Calculated properties

[optB86b-vdW] CdFeSn [P4/nmm, tetragonal]: density of electronic states g(E) within roughly 0.4 eV on either side of the Fermi level = 0.969 states/eV per atom, maximum atom-resolved spin moment = 2.227 μ_B
[DFT (PBEsol)] In2Al3N5 [R3m], -1% biaxial strain in the (0001) plane (remark: without LO-TO splitting): ω_max(Γ) = 830 cm⁻¹
[HSE06 hybrid DFT] MgBeZn2Te4 [R3m, rhombohedral], -2.4% biaxial strain in the (10-10) plane: calculated band-gap energy = 2.60 eV
[HSEsol] LaAg2Al2 [I4/mmm, tetragonal], at 3 GPa: volume per atom = 20.3 Å3/atom
[HSE06 hybrid DFT] ScGaAl2N4 [R3m, rhombohedral], +2.25% biaxial strain in the (0001) plane, other dimensions held: calculated band-gap energy = 3.61 eV
[HSE06 hybrid DFT] Fe5SiAs [P4/mmm, tetragonal], -3% biaxial strain in the (001) plane, other dimensions held: calculated band-gap energy = 0.00 eV
[HSE06 hybrid DFT] cubic Na3SbSe4 [I-43m]: D_calc = 3.979 g/cm^3, average nearest-neighbour interatomic distance = 2.704 Å, a = 7.506 Å, average Sb-site bond length (4 nearest neighbors) = 2.479 Å [expt.: a = 7.48 Å (powder XRD)]
[rev-vdW-DF2] Ti3V3MoW2Co3 [Imm2, orthorhombic] (remark: doubtful: it includes the strain energy of another functional's geometry): formation energy per atom = -0.16 eV atom⁻¹